cubic PbSiO$_{3}$ (Pm$\bar{3}$m, cubic) | DFT (PBEsol) | computed minimum direct band gap: 3.112 eV
hexagonal CdSnSSe (P$\bar{6}$m2, hexagonal) | HISS+SOC | computed minimum direct band gap: 0.674 eV | m$_{h}$* (harmonic average over directions): 0.292 m_0
orthorhombic Li$_{2}$CdGeSe$_{2}$Te$_{2}$ (Fmm2, orthorhombic), ε$_{biax}$ = +1% in the (010) plane | HSE06 hybrid DFT | computed minimum direct band gap: 1.403 eV | E$_{strain}$: 1.036 meV per atom | average of the two in-plane principal stresses (tension taken as positive): 0.594 GPa
Ba3P2O8 (R-3m) | DD-RSH-CAM | computed minimum direct band gap: 9.243 eV
BeScAlSe4 (I-4) | HSE06 hybrid DFT | computed minimum direct band gap: 3.248 eV
rhombohedral Ra$_{2}$LaBiO$_{6}$ (R$\bar{3}$, rhombohedral) | DFT (PBEsol) | computed minimum direct band gap: 2.237 eV
tetragonal ordered Cd$_{0.25}$Zn$_{0.75}$O (P$\bar{4}$m2, tetragonal) | evGW0@PBEsol | computed minimum direct band gap: 1.480 eV; vs measured: Cd0.25Zn0.75O (alloy, P63mc): band gap 2.46 eV (film, near-band-edge luminescence)
rhombohedral MgSn$_{2}$WO$_{6}$ (R3, rhombohedral) | HSE06 hybrid DFT (remark: doubtful) | computed minimum direct band gap: 3.210 eV